Calculated properties

PBEsol gives InGaPAs (P3m1) a lattice parameter a of 4.068 Å, a lattice parameter c of 6.705 Å, a ρ of 5.019 g/cc, a mean nearest-neighbour (NN) spacing of 2.431 Å, a shortest P–X distance (X in the first shell) of 2.362 Å and a longest P–neighbour distance in the first coordination sphere of 2.517 Å.
r²SCAN+rVV10 predicts that nickel phosphorus trisulfide (NiPS3) (C2/m, no. 12) ((001) plane strained biaxially by +1%) has a longest P–neighbour distance in the first coordination sphere of 2.158 Å and an out-of-plane strain normal to (001) of -0.373 %.
PBE predicts that niobium phosphide (NbP) (I4_1md, no. 109) ((001) in-plane biaxial strain of +1.6%, no out-of-plane cell relaxation) has a lowest zone-centre optic mode frequency (negative when imaginary) of 172.8 1/cm.
In the lab, Ir (Fm-3m) at ambient pressure shows a volume of 14.15 Å³/atom (diffraction). r2SCAN gives iridium (Ir) (pressure: 5 GPa) a V/N of 14.1 A^3/atom.
PBEsol gives Mg3HgSTe3 (Pmm2, no. 25) a reciprocal of the direction-averaged inverse hole effective mass of 0.311 mₑ.
In the lab, TiSi2 (Fddd) shows a = 4.8, b = 8.27, c = 8.55 Å (quoted from Rosenkranz and Frommeyer, on the paper's own axes). In the lab, unstrained TiSi2 (Fddd) shows a density of 4.13 g/cm³ (pycnometry). PBE predicts that C54 TiSi2 (Fddd) (-2.4% biaxial strain in the (010) plane) has a lattice parameter a of 4.691 Å, a b lattice parameter of 8.302 Å, a lattice parameter c of 8.352 Å, a ρ of 4.250 g/cc, a mean nearest-neighbour (NN) spacing of 2.486 Å and a shortest Ti–X distance (X in the first shell) of 2.500 Å.
LDA gives RbTlF4 (P4/mbm, no. 127) an electron band mass of 0.50 mₑ.
LAK gives Mo3TiN4 (R-3m, no. 166) (remark: doubtful: it includes the strain energy of another functional's geometry) an enthalpy of formation of -0.51 eV per atom.
HSEsol gives ordered CdS0.6Se0.4 (R3m, no. 160) ((0001) in-plane biaxial strain of +3%, no out-of-plane cell relaxation) a theoretical min. direct gap of 1.499 eV.
Experiment gives TaAl (phase not stated) a band gap of 0 eV (metallic, no gap). WC gives TaAl (Pm-3m) a theoretical band gap of 0.00 eV.
PBEsol gives NbSi5C6 (P3m1) (-0.8% biaxial strain in the (0001) plane) an out-of-plane strain normal to (0001) of 0.269 %.
r2SCAN predicts that Ga4PAsSb2 (Pm) (+1.2% uniaxial strain along [100]) has an E(ε) − E(0) of 0.822 meV/atom and a σ_uniaxial (tensile > 0) of 0.936 GPa.